DFT results

crystal; space group; system; theory; remark; result; observed
MoAlB MAB phase; -; (001) face, film thickness 4.6 Å; r2SCAN; -; E_surf 2.9 J/m^2; -
Hf2 S1 Se2 Te1; Pm, #6; sheet, number of layers: 1; PBE+rVV10L; doubtful; work function 4.8 eV; -
Ge1 Mg4 O8 Si1; P3m1, #156; neutral vacant Mg site (Va_Mg) (site 2 of 2), 28 atoms per supercell; LDA; -; "net spin magnetic moment per cell 2 μB; maximum spin magnetic moment on a single atom 0.278 μB"; -
bronze-phase TiO2; -; (100) face, film thickness 17.5 Å; PBEsol; -; CBM depth below vacuum 4.7 eV; TiO2 (phase not stated): electron affinity 4.1 eV (from conduction band minimum versus vacuum)
indium silver gold oxide InAg2AuO2; P21/m, #11; -; SevenNet-0 (machine-learned potential); doubtful: the cell and its end members may not have kept one structure; InAu3O2–InAg3O2 mixing energy (Pmma endmembers as reference) -4.592 meV atom⁻¹; -
Ge5 Si1; Imm2, #44; (010) face, 12.1 Å layer with hydrogen surface passivation; PW91; -; CBM depth below vacuum 3.6 eV; -
intermetallic IrCo; -; (001) film, thickness ≈ 9 Å, indexed as {311} in the underlying cubic cell; PBEsol; -; "near-E_F spin polarization -13.32 %; maximum spin magnetic moment on a single atom 1.444 μB"; -
beta-Sn; I41/amd; (100) surface, 14.6 Å film; PET-OMat-S (machine-learned potential); -; E_surf 0.4 J/m^2; Sn (I41/amd): mean surface energy 0.685 J/m² (solid-vapour, at the melting point)
WHf3Se8; Pmm2; Br substituting for Se (site 2 of 4), 1 in 16; PET-MAD-S 1.6 (machine-learned potential); doubtful: it includes the strain energy of another functional's geometry; ΔE_sub -0.6 eV; -
Ge4 S1 Se1 Te2; Pm, #6; neutral Se on the Te site (Se_Te) (site 1 of 2), 32-atom supercell, -1.5% in-plane biaxial strain, (010)-oriented in the ordered crystal's frame, pure-element reservoirs; vdW-DF-C09; doubtful: it includes the strain energy of another functional's geometry; defect formation energy -0.7 eV; -
Ge2 Pt6 Si1; P-6, #174; -; PET-OMat-S (machine-learned potential); -; bulk modulus K 179 GPa; -
sodium lithium sulfide NaLi2S3; Amm2, #38; -; PBEsol; doubtful: the cell and its end members may not have kept one structure; NaS–LiS mixing energy (P-62m endmembers as reference) 34.16 meV atom⁻¹; -
ordered Ge0.25Si0.75O2; Cmmm, #65; substitutional P on the O site (P_O) (site 1 of 3), on 1 of 16 sublattice sites; SevenNet-l3i5 (machine-learned potential); doubtful: it relaxed to a cell whose proportions differ from the given one's by over 8%; ΔE_sub 8.2 eV; -
potassium fluoride KF; Fm-3m, #225; -; HSE06; -; computed direct gap E_g,dir 8.364 eV; band gap 10.9 eV
theta-Al2Cu; -; neutral vacant Al site (Va_Al), Al-rich limit, 24-atom supercell; r2SCAN; -; defect formation energy 1.4 eV; -
W3Mo2; I4/mmm; (110) surface, 4.4 Å film; PET-OMat-S (machine-learned potential); -; E_surf 2.9 J/m^2; -
Ba2Sc4HfZrO12; Pm; -; MACE-MPA-0 (machine-learned potential); -; "polycrystalline shear wave velocity 3.322 km/s; θ_D from the mean sound velocity 469.6 K"; -
Mo4SSe3Te4; P3m1; Ta substituting for Mo (next to 6 Te), 1 in 16; r2SCAN+rVV10; -; "cell parameter a 3.407 Å; unit-cell edge length c 27.14 Å; average distance from the impurity site to the 6 nearest atoms 2.754 Å; volumetric strain based on volume per atom 0.495 %"; -
ordered SnS1.5Se0.5; Imm2, #44; neutral Li interstitial defect (Li_i), 24-atom host supercell, chemical potentials taken from the elemental phases; PBEsol+D3(BJ); doubtful: it includes the strain energy of another functional's geometry; defect formation energy -2.1 eV; -
TiWNi2; P4/mmm; (110) surface, 7.5 Å film; PBE; -; magnetic moment per atom 0.0 μB/atom; -
Ag; Fm-3m; -; MEAM (force field); -; average volume per atom 17 Å3/atom; volume 16.87 Å³/atom (diffraction)
Ge1 O8 Sn1 Ta2; I-4, #82; -; MACE-MPA-0 (machine-learned potential); -; bulk modulus K 155 GPa; -
cobalt copper silicide CoCuSi2; Pmn21, #31; (100) face, film thickness 6.8 Å; PBEsol; -; work function 4.8 eV; -
C1 Ge4 Si3 Sn2; Cm, #8; (010) face, film thickness 7.8 Å; PW91; -; work function 4.5 eV; -